Simulation summary

In the lab, unstrained CSi (3C, F-43m) shows a smallest direct gap of 6.0 eV (298 K). Calculations on 6H-CSi (biaxial ε∥ = -1.2%, (112̄0) plane) with HSE06@PBE yield a theoretical smallest direct gap of 4.173 eV.

Calculations on Hg₂S₄SeZn₃ (R3m, No. 160) with PET-MAD-S 1.6 (machine-learned potential) yield a formation energy of -0.64 eV per atom.

With PBE, we obtain for Au₂Ni₅ (C2/m, No. 12) (biaxial ε∥ = -1%, (001) plane) a theoretical band gap of 0.00 eV.

Experimentally, O3PbSn (Fd-3m) has a band gap of 2.8 eV (powder, UV-vis diffuse reflectance). Calculations on O₃PbSn (P4mm, No. 99) with GW (G0W0@PBEsol) yield a theoretical band gap of 2.64 eV.